Simulation summary

## La2CdPtO6 (R-3), +2.4% uniaxial strain along [1-100]
evGW@r2SCAN results
calculated smallest direct gap: 4.043 eV

## MgPb2SnTe4 (R3m), on the lattice of Pb2CdSnTe4
HSE06 hybrid DFT results
calculated smallest direct gap: 0.875 eV

## Ga3N2P (R32), on the lattice of Ga3N2As
HSE12s results
calculated smallest direct gap: 3.009 eV
hole mass (harmonic mean over directions): 1.744 m_e

## C16H4F10N4 (P-1), at 4 GPa
DSH results
calculated smallest direct gap: 4.791 eV

## Al3As3In2Sb2 (Imm2), +1.5% biaxial strain in the (001) plane, other dimensions held
PBE0 results
calculated smallest direct gap: 1.556 eV

## α-Al4C4Si
BLYP results
calculated smallest direct gap: 2.039 eV
expt.: smallest direct gap = 3.2 eV (hexagonal wurtzite-type Al4C4Si, phase modulated spectroscopic ellipsometry)

## Bi2O4Sr (C2/m)
GLLB-SC results
calculated smallest direct gap: 5.066 eV

## CdMoO6Te (P-42_1m)
r2SCAN+rVV10 results
calculated smallest direct gap: 3.541 eV
expt.: band gap = 3.59 eV (tetragonal)